Calculated properties

At the DFT (PBE) level, hexagonal NaNbS<sub>2</sub> (P6<sub>3</sub>/mmc, no. 194) shows a bulk modulus of 77 GPa.
At the LAK level, orthorhombic indium monosulfide (Pnnm, no. 58) (relaxed from the Pnnm structure) shows a theoretical band gap of 1.6 eV. When it is measured, the band gap is 1.9 eV (single crystal, 300 K, optical measurements).
According to PET-MAD-S 1.6 (machine-learned potential), trigonal Ge<sub>2</sub>Se<sub>3</sub>Sn (P3m1, no. 156) (remark: doubtful: it relaxed to a cell whose proportions differ from the given one's by over 8%) has a bulk modulus of 28 GPa.
At the DFT (PBEsol) level, hexagonal ordered Si<sub>0.5</sub>Ge<sub>0.5</sub> (P6<sub>3</sub>mc, no. 186) (-4.5% equibiaxial strain in (0001)) shows a lattice constant a of 3.744 Å, a lattice constant c of 13.13 Å, a density of 4.197 g/cm³, a mean distance to the nearest neighbour of 2.338 Å, a shortest distance from Si to its first shell of neighbours of 2.312 Å and a longest distance from Si to its first shell of neighbours of 2.399 Å.
At the PBE+U level, orthorhombic BiFeO<sub>6</sub>Zn<sub>2</sub> (Cmc2<sub>1</sub>, no. 36) shows a formation energy of -1.5 eV per atom.
At the DFT (PBEsol) level, orthorhombic HfO<sub>4</sub>Sn (Cmmm, no. 65) (+2.4% uniaxial deformation along [001], cell otherwise fixed) shows a mean distance to the nearest neighbour of 2.085 Å, a shortest distance from Sn to its first shell of neighbours of 2.084 Å and a longest distance from Sn to its first shell of neighbours of 2.106 Å.
At the DFT (PBEsol) level, orthorhombic Pb<sub>2</sub>SSe<sub>2</sub>Sn (Immm, no. 71) shows a bulk modulus of 56 GPa.
According to PET-OMat-S (machine-learned potential), trigonal Cd<sub>6</sub>S<sub>5</sub>Te (P3m1, no. 156) has a bulk modulus of 49 GPa.